[r2SCAN+rVV10] epsilon-Fe, +1% uniaxial strain along [1-100]: calculated energy band gap = 0.00 eV; vs measured: unstrained Fe (phase not stated): band gap = 0 eV (a metal, no gap)
[HSE06] rhombohedral Mg₄Pd₃Cd intermetallic (space group #166): calculated energy band gap = 0.00 eV
[HSEsol] MgLaIrGe2 (space group I-4m2), +3.6% uniaxial strain along [001], other dimensions held: calculated energy band gap = 0.00 eV
[HSE12] monoclinic C₈H₁₈N₂O₄ (space group #12), at 4.5 GPa: calculated energy band gap = 6.95 eV
[DD-RSH-CAM] nitronium nitrate (N₂O₅) (space group #194), at 2 GPa: calculated energy band gap = 6.00 eV
[PBEsol] WCrO6 (space group P4/nmm), on the lattice of WMoO6: calculated energy band gap = 0.00 eV
[r²SCAN] tetragonal Br₅Cs₂OTa (space group #107): calculated energy band gap = 2.28 eV
[HSE06+D3] monoclinic iron niobium sulfide (FeNb₂S₆) (space group #8), +1.6% uniaxial strain along [010], other dimensions held: calculated energy band gap = 1.88 eV
[r2SCAN+rVV10] rhombohedral AsINi₂ (space group #160): calculated energy band gap = 0.00 eV
[HSE06] monoclinic silver zirconium selenide (Ag₃ZrSe₄) (space group #7): calculated energy band gap = 0.00 eV
[r²SCAN] TaV7 (space group I4/mmm), +4.5% shear strain between [001] and [100]: calculated energy band gap = 0.00 eV
[PBEsol] zinc-blende HgS, +3.6% uniaxial strain along [110]: calculated energy band gap = 0.00 eV; vs measured: HgS (F-43m): optical gap = 0.54 eV (film, absorption edge from transmission and reflection)
[optPBE-vdW] monoclinic hafnium tin titanium sulfide (HfSn₂TiS₈) (space group #12) (remark: doubtful: the gap is so narrow that the bands may be crossed or inverted): calculated energy band gap = 0.12 eV
[r²SCAN] monoclinic tin tungsten oxide (SnWO₅) (space group #5), +3% uniaxial strain along [010]: calculated energy band gap = 2.75 eV
[LDA] hexagonal WSi2 (space group P6222), +1% uniaxial strain along [0001] (remark: doubtful: the gap is so narrow that the bands may be crossed or inverted): calculated energy band gap = 0.03 eV; vs measured: WSi2 (hexagonal, P6222): band gap = 0.4 eV (film, thermal gap from intrinsic region above 800 K, metastable phase, sheet resistivity vs temperature)
[PBEsol0] tetragonal AsBa₄BrTe₂ (space group #139): calculated energy band gap = 2.03 eV
[PBEsol+DMFT] pyrochlore Lu2V2O7 (space group Fd-3m), at 6 GPa: calculated energy band gap = 0.71 eV
[PBEsol+SOC] cubic TiMnCoGa intermetallic (space group #216), -0.8% biaxial strain in the (001) plane: calculated energy band gap = 0.00 eV
[PBEsol] orthorhombic LaO₈RuSr₃Zn (space group #38), +0.8% biaxial strain in the (100) plane: calculated energy band gap = 0.47 eV
[AM05] monoclinic barium tin telluride (Ba₂SnTe₃) (space group #15), +0.75% biaxial strain in the (001) plane: calculated energy band gap = 1.85 eV
[DD-r2SCANH] C4H21NO6 (space group P21/m), at 1 GPa: calculated energy band gap = 8.78 eV
[PBEsol+U] rhombohedral scandium chromium aluminum oxide (ScCr₂AlO₆) (space group #146), +1.6% uniaxial strain along [0001]: calculated energy band gap = 2.50 eV
[HSE06] monoclinic cesium copper zirconium telluride (Cs₂Cu₂ZrTe₄) (space group #3), C222 order with 50% unlike pairs: calculated energy band gap = 1.59 eV
[HSE06] hexagonal AsC₂V₄Zn (space group #187): calculated energy band gap = 0.00 eV
[r2SCAN+D3(BJ)] Bi3SbSe2Te4 (space group Pm), +2% biaxial strain in the (010) plane: calculated energy band gap = 0.53 eV
[HSE06+D3(BJ)] monoclinic Nb₂S₇Ta₂Te (space group #6): calculated energy band gap = 0.00 eV
[HSE06] Mg3Zn2Se2Te3 (space group Imm2): calculated energy band gap = 2.65 eV
[evGW@r2SCAN] monoclinic Al₂In₃PSb₄ (space group #5), +3% biaxial strain in the (001) plane, other dimensions held: calculated energy band gap = 0.72 eV
[PBEsol] tetragonal Al₂CoCuIr₂Ti₂ (space group #115), spins 120° spiral: calculated energy band gap = 0.00 eV
[HSE06] trigonal H₂La₂STe (space group #164): calculated energy band gap = 2.52 eV
[PBE0@PBE] cubic AlO₆SbSr₂ (space group #225): calculated energy band gap = 4.77 eV
[WC] tetragonal copper tin antimonide (CuSnSb₂) (space group #122), at 1.5 GPa: calculated energy band gap = 0.00 eV